Simulation summary

formula & symmetry & system & theory & remark & result & expt. \\
\hline
TaNbPd2 & P4/mmm & - & DFT-r2SCAN & - & cell parameter a 2.798 angstrom; c-axis length 4.107 angstrom; mass density 12.57 g/cc; average nearest-neighbor distance ⟨dNN⟩ 2.798 angstrom; avg. distance from Nb to its 12 NNs 2.833 angstrom; avg. distance from Ta to its 12 NNs 2.833 angstrom & - \\
cubic CuRu2W & Fm-3m & - & PBEsol+SOC & - & calculated Eg 0.00 eV & - \\
hexagonal ZrCuY3S7 & P63mc & - & mBEEF & - & calculated Eg 2.18 eV & - \\
NaCaCoH6 & F-43m & - & evGW0@r2SCAN & - & calculated smallest valence-to-conduction band gap at the same k-point 4.083 eV & - \\
rhombohedral PtPdH6 & R-3 & -0.8% biaxial strain in the (10-10) plane & SevenNet-l3i5 (machine-learned potential) & without LO-TO splitting & highest phonon wavenumber at q = 0 (without LO–TO splitting) 1567 1/cm & - \\
cubic barium hexafluorostannate & Fm-3m & - & DFT-PBEsol & without LO-TO splitting & highest phonon wavenumber at q = 0 (without LO–TO splitting) 582 1/cm & - \\
tetragonal CuRh2Hf3 & P4/mmm & - & MS-PBEl & - & E_f -0.66 eV per atom & - \\
rhombohedral SnHfCd2O6 & R3 & -1.5% biaxial strain in the (0001) plane & TM & - & total energy per atom referenced to zero strain 6.041 meV atom⁻¹; average in-plane stress (σxx + σyy)/2 (tensile > 0) -4.851 GPa & - \\
rhombohedral copper monotelluride & R3m & - & DFT-PBEsol & - & electronic DOS in a window of about ±0.2 eV centered on the Fermi energy 0.637 states/eV per atom & - \\
B11 TiAg & P4/nmm & - & EAM (force field) & - & V/N 17.7 Å³ per atom & TiAg (P4/mmm): volume = 17.17 Å³/atom (diffraction) \\
monoclinic HfSnK2Te4 & P2/m & - & DFT-r2SCAN & - & mass density 5.327 g/cc; average nearest-neighbor distance ⟨dNN⟩ 3.096 angstrom; cell parameter a 7.827 angstrom; cell length b 4.374 angstrom; c-axis length 8.411 angstrom; lattice angle β of the conventional cell 106.5 degrees & - \\
monoclinic SnLiCsBr4Cl2 & C2 & - & DFT-r2SCAN & - & E_f -1.49 eV per atom & - \\